Calculated properties

crystal; symmetry; expt.; theory; heat of formation [eV/atom]
rhombohedral MgPb; R-3m; -; r²SCAN; -0.1
SeS; C2; -; r²SCAN; 0.0
orthorhombic Mn2FeAsO8; Cmmm; -; r²SCAN+U; -1.7
hexagonal NaSrP; P-62m; -; r²SCAN; -1.0
monoclinic nitrogen sesquioxide (N2O3); P2_1/m; -; r²SCAN+D4; 0.0
orthorhombic ScIrGe; Pnma; -; r²SCAN; -1.0
KYbPd2H6; Fm-3m; -; r²SCAN; -0.4
Cs7Rb2Te10; P2/m; -; r²SCAN+rVV10; -1.0
monoclinic Cs4Ni3O7; C2; -; r²SCAN+U; -1.2
BaSrScTaO6; I-4; -; HSE; -3.3
tetragonal Li2BaAs2; I4/mmm; -; GGA-PBE; -0.9
monoclinic CrMoCl6; Cm; -; r²SCAN; -1.4
orthorhombic Rb3Mn2Pd2F12; Pmm2; -; r²SCAN+U; -2.5
tetragonal Tl2NiMnCl6; P4/mmm; -; r²SCAN+U+rVV10; -1.3
Cs2AgF4; Cmce; -; r²SCAN+rVV10; -2.4
HgI2; Pa-3; HgI2 (α, tetragonal, P42/nmc): formation enthalpy -105 kJ/mol; r²SCAN+D4; -0.3
triclinic HS2O4Cl3; P1; -; r²SCAN+D4; -0.8
tetragonal Pb4Hg3Br10; I422; -; r²SCAN+rVV10; -0.8
rhombohedral Co3MnO6; R3; -; r²SCAN+U; -1.4
triclinic La5CoSi4; P-1; -; r²SCAN; -0.6
cubic BaBi3; Pm-3m; -; r²SCAN+rVV10; -0.6
Cs2SmSc2SbO8; P-1; -; r²SCAN; -2.8
tetragonal Zr2Mn3Co3Ir2; I-4; -; r²SCAN; -0.4
orthorhombic K2PdC2; Fddd; -; r²SCAN+rVV10; 0.0
NbPtGe; Pnma; -; r²SCAN; -0.6
orthorhombic Na2MnCl4; Pbam; -; r²SCAN; -1.9
MnSnO4; P21212; -; r²SCAN+U; -1.8
monoclinic NaHfVSe4; Cm; -; r²SCAN+rVV10; -1.3
monoclinic Na5IO6; C2/m; -; r²SCAN; -1.5
PbAl2O4; Ama2; -; GGA-PBE; -2.5
tetragonal CrNbF6; I4/mmm; -; PBE+U; -3.2
orthorhombic dimagnesium silicide (Mg2Si); Cmmm; Mg2Si (Fm-3m): formation enthalpy -67 kJ/mol, or -0.23 eV/atom; GGA-PBE; 0.1